DFT results

crystal & symmetry & system & theory & remark & result & expt. \\
\hline
Zn6WTi & P4/mmm, tetragonal & +2% biaxial strain in the (001) plane & DFT (LDA) & - & (001) out-of-plane strain -2.007 % & - \\
vacancy-ordered double perovskite cesium hexachloropalladate(IV) & - & - & HSE06@PBE & - & theoretical direct band gap 2.712 eV & - \\
V2Hf2S7Se & P3m1 & - & DFT (r2SCAN) & - & DOS near EF (about ±0.4 eV) 0.341 states/eV per atom; DOS spin polarization near EF 81.32 %; largest single-site spin moment (m_max) 1.211 Bohr magnetons & - \\
luzonite-type GaIn3As4 & P-43m, cubic & -4.5% uniaxial strain along [110], other dimensions held & DFT (LDA) & - & average nearest-neighbor distance 2.474 Å; d_min(Ga–first shell) 2.412 Å; distance from Ga to its farthest first-shell neighbor 2.436 Å & - \\
Hf3ZrC2N2 & I4/mmm & -0.75% biaxial strain in the (001) plane & SevenNet-0 (machine-learned potential) & - & E_strain 2.379 meV/atom; average in-plane stress (σxx + σyy)/2 (tensile > 0) -4.220 GPa & - \\
Ga2TeSe & P-6m2, hexagonal & P-6m2 order with 30% unlike pairs & HSE06@PBE & - & theoretical band gap Eg 0.8 eV & GaTe0.5Se0.5 (alloy, monoclinic, C2/m): band gap 1.8 eV (nanostructure, photoluminescence) \\
rock-salt yttrium antimonide & - & - & DFT (r2SCAN) & - & DOS near EF (about ±0.2 eV) 0.110 states/eV per atom & - \\
Al6CoRu3 & P3m1, trigonal & -0.5% uniaxial strain along [1-100] & DFT-PBEsol & - & mean transverse strain ε_trans 0.150 % & - \\
sodium tetrachloroindate & R-3m, rhombohedral & - & DFT-PBEsol & - & heat of formation -1.2 eV atom⁻¹ & - \\
W2Zr3HfN6 & P-3m1, trigonal & - & MACE-MPA-0 (machine-learned potential) & - & heat of formation -0.9 eV atom⁻¹ & - \\
ZnCaO2 & P-6m2, hexagonal & - & DFT-PBE & - & heat of formation -2.0 eV atom⁻¹ & - \\
GeZr2TiO8 & I-4, tetragonal & - & WC & - & heat of formation -3.1 eV atom⁻¹ & - \\
Cr2I2ClBr3 & - & isolated sheet, +0.5% biaxial strain in its plane & hybrid DFT (HSE06) & - & theoretical band gap Eg 2.6 eV & - \\
Ga2AlPAs2 & I-4m2 & - & DFT-PBEsol & without LO-TO splitting & highest optical phonon frequency at Γ 387 cm^-1 & - \\
SnSiO3 & Cm, monoclinic & - & DFT-PBEsol & - & mass per unit volume 4.875 g/cm³; average nearest-neighbor distance 1.799 Å; a 13.88 Å; unit cell dimension b 2.785 Å; c 6.866 Å; conventional unit cell angle β 90.90 deg & - \\
NiMnTe2 & P-3m1, trigonal & - & DFT-PBEsol & - & heat of formation -0.1 eV atom⁻¹ & - \\